Computed values

| crystal | space group | system | measured | functional | remark | result |
|---|---|---|---|---|---|---|
| monoclinic TiSiN₂O | Cm | - | - | MACE-MPA-0 (machine-learned potential) | - | Debye temperature from elastic wave velocities 605.5 K |
| 2H-ScCuO₂(112̄0) surface | - | d_slab = 8.1 Å | bulk ScCuO2 (3-layer polytype, R-3m): optical gap 3.88 eV (powder, UV-vis absorption spectra) | hybrid DFT (HSE06) | - | calculated band gap 3.40 eV |
| trigonal CdMgS₂ | P3m1 | In at the Cd position (In_Cd), 1-in-9 replacement | - | DFT-PBE | doubtful: it includes the strain energy of another functional's geometry | substitution energy 1.15 eV |
| diamond cubic Si | - | - | longitudinal speed of sound 8.99 km/s (single crystal), transverse speed of sound 5.34 km/s, Debye temperature 645 K (single crystal, 280 K) | DFT-PBEsol | - | polycrystalline longitudinal sound velocity 8.696 km s⁻¹; transverse wave speed cT in a polycrystalline solid 5.139 km s⁻¹; Debye temperature from elastic wave velocities 623.1 K |